Calculated properties

At the SevenNet-0 (machine-learned potential) level, EuSnNAs (space group P3m1) shows a minimum optical phonon frequency ω_min at the Γ point (imaginary modes negative) of 33.94 1/cm.
According to PET-OMAD-S (machine-learned potential), chalcopyrite CuGaTe2 (space group I-42d) (+0.8% biaxial strain in the (001) plane) has a minimum optical phonon frequency ω_min at the Γ point (imaginary modes negative) of 50.48 1/cm.
According to PBE+D3(BJ), Al5As2Sb3 (space group I-4m2) (+1% biaxial strain in the (001) plane) has a minimum optical phonon frequency ω_min at the Γ point (imaginary modes negative) of 55.06 1/cm.
According to EAM (force field), NiAg9 (space group #187) has a minimum optical phonon frequency ω_min at the Γ point (imaginary modes negative) of 21.18 1/cm.
At the GGA-PBEsol level, lanthanum lutetium oxide (space group #156) (constrained to the YLuO3 lattice) shows a minimum optical phonon frequency ω_min at the Γ point (imaginary modes negative) of 116.4 1/cm, an average electronic part of the relative permittivity of 4.738, a n_∞ (orientational average) of 2.177 and a birefringence (n_e − n_o) of -0.030.
According to GGA-PBEsol, Sc2InAlN4 (space group #12) (ε = +2.4% along [100], all other strain components zero) has a minimum optical phonon frequency ω_min at the Γ point (imaginary modes negative) of 140.1 1/cm.
According to DFT-LDA, In2PSb (space group #156) has a minimum optical phonon frequency ω_min at the Γ point (imaginary modes negative) of 34.69 1/cm.
At the PET-OMAD-S (machine-learned potential) level, alpha-quartz silica (space group #154) shows a minimum optical phonon frequency ω_min at the Γ point (imaginary modes negative) of 123.1 1/cm.
According to PET-OMat-S (machine-learned potential), MgCdSSe (space group #160) (+1.2% [0001] uniaxial strain) has a minimum optical phonon frequency ω_min at the Γ point (imaginary modes negative) of 48.64 1/cm.
At the PBE+D3 level, cuprite cuprous oxide shows a minimum optical phonon frequency ω_min at the Γ point (imaginary modes negative) of 55.98 1/cm.
At the GGA-PBE level, GeSiC2 (space group #115) shows a minimum optical phonon frequency ω_min at the Γ point (imaginary modes negative) of 281.8 1/cm, an average electronic part of the relative permittivity of 7.574 and a n_∞ (orientational average) of 2.752.
According to GGA-PBEsol, Si (space group Ia-3) has a minimum optical phonon frequency ω_min at the Γ point (imaginary modes negative) of 149.1 1/cm.
At the MACE-MPA-0 (machine-learned potential) level, Hg4SSeTe2 (space group #156) shows a minimum optical phonon frequency ω_min at the Γ point (imaginary modes negative) of 20.42 1/cm.
At the PET-OMat-S (machine-learned potential) level, YSc7N8 (space group #123) shows a minimum optical phonon frequency ω_min at the Γ point (imaginary modes negative) of 96.11 1/cm.
According to GGA-PBE, rorisite (CaFCl) (space group P4/nmm) has a minimum optical phonon frequency ω_min at the Γ point (imaginary modes negative) of 123.7 1/cm, an average electronic part of the relative permittivity of 3.019, a n_∞ (orientational average) of 1.738 and a birefringence (n_e − n_o) of -0.031. As measured, it has a refractive index of 1.635 (at 589 nm, along c).
At the rev-vdW-DF2 level, GaBAsP (space group #160) shows a minimum optical phonon frequency ω_min at the Γ point (imaginary modes negative) of 98.55 1/cm.
At the MACE-MPA-0 (machine-learned potential) level, Co2PtSi6 (space group #164) shows a minimum optical phonon frequency ω_min at the Γ point (imaginary modes negative) of 60.95 1/cm.
According to GGA-PBE, tin triphosphide (space group #166) (at a pressure of 8 GPa) has a minimum optical phonon frequency ω_min at the Γ point (imaginary modes negative) of 62.84 1/cm.
According to PET-MAD-S 1.6 (machine-learned potential), In4GaP2As3 (space group #160) has a minimum optical phonon frequency ω_min at the Γ point (imaginary modes negative) of 34.10 1/cm.
According to PBE+D3(BJ), ZrSiTe (space group P4/nmm) has a minimum optical phonon frequency ω_min at the Γ point (imaginary modes negative) of 88.90 1/cm.
At the GGA-PBE level, gadolinium oxide (space group #164) (constrained to the La2O3 lattice) (remark: doubtful) shows a minimum optical phonon frequency ω_min at the Γ point (imaginary modes negative) of -48.48 1/cm.
According to PET-MAD-S 1.6+D3(BJ) (machine-learned potential), a 2D slab of AlGa5Se6 (biaxial in-plane strain ε = -0.75%) has a minimum optical phonon frequency ω_min at the Γ point (imaginary modes negative) of 55.03 1/cm.
At the r2SCAN meta-GGA level, L12 Cu3Ag (space group Pm-3m) (-1% biaxial strain in the (001) plane) shows a minimum optical phonon frequency ω_min at the Γ point (imaginary modes negative) of 127.8 1/cm.
At the GGA-PBEsol level, hexagonal lanthanum oxide (space group #164) shows a minimum optical phonon frequency ω_min at the Γ point (imaginary modes negative) of 103.9 1/cm, an average electronic part of the relative permittivity of 4.871, a n_∞ (orientational average) of 2.207 and a birefringence (n_e − n_o) of -0.014. In the lab, it shows an electronic permittivity of 4 (from refractive index squared) and a refractive index of 1.89 (at 2000 nm).
At the PET-OMat-S (machine-learned potential) level, Ti3Co3Ge2Si (space group #174) shows a minimum optical phonon frequency ω_min at the Γ point (imaginary modes negative) of 45.41 1/cm.
At the SevenNet-l3i5 (machine-learned potential) level, BiNiO3 (space group R3c) (remark: doubtful: it relaxed to a cell whose proportions differ from the given one's by over 8%) shows a minimum optical phonon frequency ω_min at the Γ point (imaginary modes negative) of -437.7 1/cm.
At the GGA-PBE level, TiMo3 (space group #65) shows a minimum optical phonon frequency ω_min at the Γ point (imaginary modes negative) of 107.4 1/cm.
According to r2SCAN meta-GGA, PbHgSeTe (space group P3m1) has a minimum optical phonon frequency ω_min at the Γ point (imaginary modes negative) of 11.73 1/cm.
According to GGA-PBEsol, Y3AlN4 (space group R-3m) (on the lattice of Sc3AlN4) has a minimum optical phonon frequency ω_min at the Γ point (imaginary modes negative) of 148.9 1/cm.
According to r2SCAN meta-GGA, Hf2SnSiO8 (space group #119) (+1.5% isotropic strain within the (100) plane) has a minimum optical phonon frequency ω_min at the Γ point (imaginary modes negative) of -39.50 1/cm, an average electronic part of the relative permittivity of 4.022 and a n_∞ (orientational average) of 2.005.
According to MACE-MPA-0 (machine-learned potential), niobium phosphide (space group #109) (+1% isotropic strain within the (001) plane) has a minimum optical phonon frequency ω_min at the Γ point (imaginary modes negative) of 133.5 1/cm.
At the r2SCAN meta-GGA level, Mg6SeTe5 (space group #65) (+1.6% isotropic strain within the (001) plane) shows a minimum optical phonon frequency ω_min at the Γ point (imaginary modes negative) of -87.88 1/cm.